| compound | symmetry | case | theory | cell volume per atom [A^3/atom] | experiment |
|---|---|---|---|---|---|
| TiVFe2 | P4/mmm | +2.4% uniaxial strain along [001] | MACE-MPA-0 (machine-learned potential) | 12.5 | - |
| Pd3Ni3Mn2N2 | P4mm | +0.8% uniaxial strain along [001] | PBE | 12.7 | - |
| MgCdS2 | P3m1 | - | vdW-DF-C09 | 24.1 | - |
| B6N5Sb | Amm2, #38 | - | PBE+D3(BJ) | 10.4 | - |
| Cu2PdSn | Fm-3m, #225 | - | WC | 14.6 | - |
| LuYAl2O6 | R32, #155 | - | PET-MAD-S 1.6+D3(BJ) (machine-learned potential) | 9.9 | - |
| Al3P2As | C222_1, #20 | - | PET-MAD-S 1.6 (machine-learned potential) | 21.3 | - |
| CaF2-type CoSi2 | - | - | GFN1-xTB (tight binding) | 13.7 | volume 12.87 Å³/atom (diffraction) |
| H2PbCr2As2O10 | C2/m | - | PET-OMat-S (machine-learned potential) | 12.0 | - |
| ordered Sn0.125Si0.375Ge0.5 | Pmm2, #25 | -3% biaxial strain in the (001) plane | GFN1-xTB (tight binding) | 23.4 | - |
| Mg2ZnO3 | P3m1, #156 | -1.6% biaxial strain in the (0001) plane | PET-OMat-S (machine-learned potential) | 12.1 | - |
| ordered InP0.8As0.2 | R3m, #160 | - | GFN1-xTB (tight binding) | 26.9 | - |